Within MS2, AlB2-type TaB2 (space group P6/mmm) is found to have a lattice parameter a of 3.059 Å and a c lattice constant of 3.346 Å. In the lab, it shows a = 3.098, c = 3.241 Å (AlB2 type).
Within RPA, tetragonal strontium dicarbide (space group I4/mmm, #139) (geometry: r2SCAN) is found to have a cohesion energy of 5.49 eV/atom.
Within r2SCAN0, Ga₄SnSe₇ (gallium tin selenide) (space group Pc, #7) (after r2SCAN+rVV10 structural relaxation) is found to have a calculated minimum vertical gap between the valence and conduction bands of 3.65 eV. Measurements on it find a band gap of 2.55 eV (monoclinic, single crystal).
chalcopyrite CdSnP2 (space group I-42d) (on the r2SCAN+rVV10 structure) was studied in DFT (r2SCAN), where its electronic part of the relative permittivity (εel) equals 10.6. Measurements on CdSnP2 (I-42d) find an electronic permittivity of 10 (chalcopyrite, 300 K, unpolarized, infrared).
Within r2SCAN+D3, CdO (space group Fm-3m) is found to have a formation energy from the elements of -1.29 eV/atom. In the lab, it shows a formation enthalpy of -1.353 eV/atom.
Within HSE06+D3, Re₄Si₇ (rhenium silicide) (space group Cm, #8) is found to have an atomic volume of 13.1 Å³/atom.
Within BEEF-vdW, with its ensemble's spread, hexagonal chromium disilicide is found to have a formation energy from the elements of -0.34 eV/atom. As measured, CrSi2 (P6222) has a formation enthalpy of -100.5 kJ/mol (hexagonal, 298 K).
SbSeI (space group Pnma) (on the r2SCAN+rVV10 structure) was studied in CAM-B3LYP, where its calculated energy gap equals 4.40 eV. In experiments on it, the optical gap is 1.63 eV (optical absorption).
BeTe (space group F-43m) was studied in PBE0, where its atomic volume equals 22.4 Å³/atom.
Ti₂GaN MAX phase was studied in RPBE, where its isotropic shear modulus equals 105 GPa, its tensile modulus (isotropic) equals 254 GPa, its Poisson's ratio (polycrystalline average) equals 0.214, its elastic stiffness coefficient c11 equals 284 GPa, its elastic stiffness coefficient c12 equals 70.8 GPa and its elastic stiffness coefficient c13 equals 89.9 GPa.
Within B3LYP, B2 YIr (space group Pm-3m) is found to have a formation energy from the elements of -1.12 eV/atom. Experimentally, it has a formation enthalpy of -132 kJ/mol (powder, direct synthesis calorimetry at 1473 K).
c-silicon was studied in optB88-vdW, where its zone-center transverse-optic mode frequency ωTO equals 503 cm^-1 and its long-wavelength LO phonon frequency ωLO equals 503 cm^-1. As measured, it has a zone-centre TO phonon of 519 cm⁻¹ (diamond structure, Raman line, low temperature, Raman scattering) and a zone-centre LO phonon of 521 cm⁻¹ (diamond, 298 K, Raman scattering).
La4InSbS9 (space group P41212) was studied in revPBE, where its calculated minimum vertical gap between the valence and conduction bands equals 2.35 eV. As measured, La4InSbS9 (P41212) has an optical gap of 2.07 eV.
palmierite-type barium orthovanadate was studied in HSE06+D3, where its calculated energy gap equals 5.55 eV. In the lab, it shows a band gap of 3.57 eV (powder, UV-vis diffuse reflectance).
Within RPBE, C15 ZrZn₂ (space group Fd3̄m, #227) is found to have a spin moment of zirconium of 0.60 Bohr magnetons.
CoCO₃ (cobalt(II) carbonate) (space group R3̄c, #167) was studied in BLYP (remark: in its own antiferromagnetic order), where its net spin moment equals 0.00 μB/atom.
Within SCAN, C40 VSi2 (space group P6422) is found to have a spin moment of vanadium of 0.28 Bohr magnetons.
Within optB86b-vdW, PbBiO₂Cl (space group Cmcm, #63) is found to have a lattice parameter a of 5.655 Å, a b-axis lattice constant of 12.361 Å and a c lattice constant of 5.608 Å. In the lab, it shows a = 5.627, b = 12.425, c = 5.575 Å (diffraction, on the paper's own axes).
Within hybrid DFT (HSE06), corundum-type Mg₄Ta₂O₉ is found to have a calculated minimum vertical gap between the valence and conduction bands of 6.02 eV.
β-HfB₂O₅ was studied in BEEF-vdW, where its lattice parameter a equals 4.425 Å, its b-axis lattice constant equals 6.967 Å, its c lattice constant equals 9.048 Å and its beta equals 90.67 deg. In experiments on HfB2O5 (P21/c), a = 4.385, b = 6.906, c = 8.976 Å (X-ray diffraction, on the paper's own axes).
KCN (potassium cyanide) (space group Pmmn, #59) was studied in DFT (r2SCAN), where its incompressibility equals 18 GPa. In the lab, KCN (cubic, Fm-3m) shows a bulk modulus of 14.3 GPa (single crystal, 298 K, derived from single-crystal elastic constants).
Within PBE0, mullite-type Bi₂Ga₄O₉ is found to have an incompressibility of 101 GPa. In experiments on it, the bulk modulus is 102 GPa (synchrotron powder XRD in diamond anvil cell).
γ-nickel(II) orthosilicate was studied in r2SCANh, where its calculated minimum vertical gap between the valence and conduction bands equals 4.35 eV.
ZrSiS (zirconium silicon sulfide) (space group P4/nmm, #129) was studied in r2SCANh, where its elastic stiffness coefficient c33 equals 224 GPa, its elastic stiffness coefficient c44 equals 94.3 GPa and its elastic stiffness coefficient c66 equals 133 GPa.
Ga2SnGeS6 (space group Fdd2) was studied in vdW-DF-cx, where its atomic volume equals 23.3 Å³/atom. In the lab, it shows a volume of 23.79 Å³/atom (298 K, diffraction).
alpha-magnesium orthosilicate was studied in DFT (r2SCAN), where its elastic stiffness coefficient c44 equals 85.4 GPa and its elastic stiffness coefficient c66 equals 71.0 GPa.
Within r2SCANh, HoVO4 (space group I41/amd) is found to have an isotropic shear modulus of 57.6 GPa, a tensile modulus (isotropic) of 153 GPa, a Poisson's ratio (polycrystalline average) of 0.331, an elastic stiffness coefficient c11 of 275 GPa, an elastic stiffness coefficient c12 of 53.3 GPa and an elastic stiffness coefficient c13 of 93.9 GPa. As measured, it has a C11 of 246.4 GPa.
Within DFT (LDA), alpha-NaFeO2-type KBiSe₂ is found to have a lattice parameter a of 4.196 Å and a c lattice constant of 22.501 Å. In the lab, it shows a = 4.264, c = 23.029 Å (298 K, synchrotron powder diffraction).
Within r2SCAN+D3, NaVSi₂O₆ pyroxene is found to have an elastic stiffness coefficient c33 of 291 GPa, an elastic stiffness coefficient c44 of 69.1 GPa and an elastic stiffness coefficient c66 of 102 GPa.
Within HSE06+D3, BaTm₂ZnO₅ (barium thulium zinc oxide) (space group Pnma, #62) is found to have a lattice parameter a of 12.052 Å, a b-axis lattice constant of 5.586 Å and a c lattice constant of 6.902 Å. Measurements on it find a = 12.258, b = 5.684, c = 7.01 Å (diffraction, on the paper's own axes).
Within revPBE+D3, V₆O₁₃ (hexavanadium tridecaoxide) (space group C2/m, #12) is found to have a spin moment of vanadium of 0.73 Bohr magnetons and a spin moment of oxygen of 0.12 Bohr magnetons.
rock-salt rubidium fluoride (space group Fm3̄m, #225) was studied in hybrid DFT (HSE06) (remark: of the electrons alone, at long wavelengths), where its n equals 1.40 and its birefringence Δn equals 0.000. Measurements on it find a refractive index of 1.388 (at 2000 nm).